DFT results

## monoclinic K4Na3LiSi8 (P2_1/c, #14)
HSE06 hybrid DFT results
calculated smallest valence-to-conduction band separation at the same k-point: 1.91 eV

## MgTi2Ta2O10 (P42/mnm)
HSE06 hybrid DFT results
calculated smallest valence-to-conduction band separation at the same k-point: 4.02 eV
bandgap calculated with spin–orbit coupling (SOC): 3.88 eV
mass density: 6.50 g/cm³
ΔE vs. competing phases: 26 meV atom⁻¹

## rhombohedral Ba2CaAl2O6 (R-3m, #166)
HSE06 hybrid DFT results
calculated smallest valence-to-conduction band separation at the same k-point: 5.51 eV

## orthorhombic arsenic oxychloride (P2_12_12_1, #19)
HSE06 hybrid DFT results
calculated smallest valence-to-conduction band separation at the same k-point: 3.79 eV

## triclinic Ca2AgO3 (P-1, #2)
HSE06 hybrid DFT results
calculated smallest valence-to-conduction band separation at the same k-point: 1.32 eV
bandgap calculated with spin–orbit coupling (SOC): 1.23 eV

## orthorhombic K2AuBi (Cmcm, #63)
HSE06 hybrid DFT results
calculated smallest valence-to-conduction band separation at the same k-point: 1.58 eV

## rhombohedral CaInF3 (R3m, #160)
HSE06 hybrid DFT results
calculated smallest valence-to-conduction band separation at the same k-point: 4.37 eV

## orthorhombic MgOsSe4 (Pna2_1, #33)
HSE06 hybrid DFT results
calculated smallest valence-to-conduction band separation at the same k-point: 0.83 eV

## cubic AgSe (Pa-3, #205)
HSE06 hybrid DFT results
calculated smallest valence-to-conduction band separation at the same k-point: 1.91 eV

## monoclinic SiHBr (P2_1/m, #11)
HSE06 hybrid DFT results
calculated smallest valence-to-conduction band separation at the same k-point: 3.15 eV

## triclinic Rb3BaYZrSb4 (P1, #1)
HSE06 hybrid DFT results
calculated smallest valence-to-conduction band separation at the same k-point: 1.16 eV
bandgap calculated with spin–orbit coupling (SOC): 1.13 eV

## osarsite (OsAsS) (P2_1/c, #14)
HSE06 hybrid DFT results
calculated smallest valence-to-conduction band separation at the same k-point: 2.17 eV
bandgap calculated with spin–orbit coupling (SOC): 1.74 eV
expt.: band gap 1.3 eV (powder, 300 K, optical)

## CaMg(O2)2 (R-3)
HSE06 hybrid DFT results
calculated smallest valence-to-conduction band separation at the same k-point: 5.50 eV

## GaGeAsSe (R3m)
r2SCAN+rVV10 results
calculated smallest valence-to-conduction band separation at the same k-point: 0.91 eV

## trigonal Ge2Si2BrCl (P-3m1, #164)
HSE06 hybrid DFT results
calculated smallest valence-to-conduction band separation at the same k-point: 1.29 eV

## Li2CrF4 (C2/m)
r2SCAN+U results
calculated smallest valence-to-conduction band separation at the same k-point: 2.48 eV